Calculated properties

[anisotropic Eliashberg theory in r2SCAN] NaHg₇ [Fm3̄m]: superconducting transition temperature from anisotropic Eliashberg theory with the r2SCAN functional = 1.9 K
[r2SCAN] GaNb3O9 [Pmma]: magnetic moment per atom = 0.00 μ_B/atom
[r2SCAN] Lu₅SbTe₅ [C2/m]: modulus of rigidity (G) = 35 GPa, Young's modulus E = 87 GPa
[r2SCAN] NbPd₇ [C2/m], spin-orbit: if heavy: ω_log (r2SCAN, with any SOC correction) = 14.3 meV, λ⟨ω²⟩ (r2SCAN, with any SOC correction) = 75 meV²
[r2SCAN+U] Sr2CrTaO6 [Fm-3m]: formation enthalpy = -3.21 eV per atom
[r2SCAN] Sc3TlB [Pm-3m], (110) surface: surface energy γ = 1.54 J/m2
[r2SCAN] silver(II) hexafluoroantimonate [P1̄]: volume per atom = 14.5 Å^3/atom; vs measured: volume = 14.65 Å³/atom (diffraction)
[r2SCAN] NaAgGa₆ (201) surface [P4/mmm]: surface energy γ = 0.71 J/m2
[r2SCAN] CaCdF₄ [P4/mmm]: high-frequency dielectric constant = 2.41
[r2SCAN+rVV10] Lu₃ZrO [Pm3̄m]: maximum atomic magnetic moment μ_max = 0.96 μB, saturation magnetization = 0.00 T, spin polarization ratio at the Fermi energy (absolute value) = 0.00 %, lowest energy among non-FM spin configurations, referenced to FM = -43 meV per magnetic atom
[phonons alone in PBEsol, with the spins held in order, at 300 K] Ni₂Pd₃ [C2/c]: phonon-limited electron MFP at 300 K = 60.5 nm, intrinsic (phonon-limited) resistivity ρ at 300 K = 3.38 uOhm cm
[r2SCAN] Cu₂SiSe₂S [Cmc2₁]: lattice thermal conductivity along the a axis at 300 K from the Boltzmann transport equation with r2SCAN = 3.99 W m-1 K-1, phonon thermal conductivity along b at 300 K from r²SCAN Boltzmann transport calculations = 3.99 W m-1 K-1, phonon thermal conductivity along the c axis at 300 K from r2SCAN Boltzmann transport calculations = 4.71 W m-1 K-1, phonon mean free path at which the normalized cumulative κ_L reaches 0.5 (BTE with r2SCAN, T = 300 K) = 198.4 nm, Tr(κ_L)/3 of the isotopically pure material at 300 K (BTE, r2SCAN functional) = 4.27 W m-1 K-1, 4ph scattering rate Γ_4ph normalised by the total rate for heat-carrying modes at 300 K (BTE with r2SCAN force constants) = 13.1 %